Calculated properties

Q: What does r2SCAN give for MgZrFe4 [F-43m]?
A: The mean atomic volume is 14.4 A^3/atom.

Task: estimate the r²SCANh result for CdZnSb3As [P41].
Answer: mean atomic volume 31.1 A^3/atom

Q: What does r²SCANh give for Ti2PoO6 [P-1]?
A: The mean atomic volume is 12.3 A^3/atom.

Q: What does HSE06 give for CaV2O6 (calcium metavanadate) [I4mm]?
A: The mean atomic volume is 13.0 A^3/atom.

Task: estimate the r²SCAN+rVV10 result for BiSb2As [Pmn21].
Answer: mean atomic volume 29.2 A^3/atom

Q: What does r2SCAN give for Sc4Ga4Ti7GeNb4Sb4O48 [Cm]?
A: The mean atomic volume is 11.0 A^3/atom.

Q: What does HSE06 give for ordered K0.5Na1.5CaSiS4 [P2]?
A: The mean atomic volume is 22.9 A^3/atom.

Q: What does r2SCAN give for Si3N4 (silicon nitride) [C2/m]?
A: The mean atomic volume is 11.3 A^3/atom.
Measurements on Si3N4 (P63/m) find a volume of 10.40 Å³/atom (295 K, diffraction).

Q: What does r2SCAN give for CaWON2 [Pna21]?
A: The mean atomic volume is 12.2 A^3/atom.

Task: estimate the r2SCAN result for BaNi2Ge [P63/mmc].
Answer: mean atomic volume 20.5 A^3/atom

Task: estimate the r²SCAN+U result for PbHfV2O8 [P-1].
Answer: mean atomic volume 12.0 A^3/atom

Task: estimate the r2SCAN result for NiGa [P6/mmm].
Answer: mean atomic volume 13.9 A^3/atom
Experimentally, NiGa (Pm-3m) has a volume of 12.02 Å³/atom (diffraction).

Task: estimate the r²SCAN+rVV10 result for HgZn2Se3 [I-4m2].
Answer: mean atomic volume 24.4 A^3/atom

Q: What does r2SCAN give for ZnBe2Se2S [Imm2]?
A: The mean atomic volume is 17.9 A^3/atom.

Q: What does r2SCAN give for InZr3N4 [R-3m]?
A: The mean atomic volume is 12.3 A^3/atom.

Task: estimate the r²SCAN+rVV10 result for HgSe7 [P3121].
Answer: mean atomic volume 26.6 A^3/atom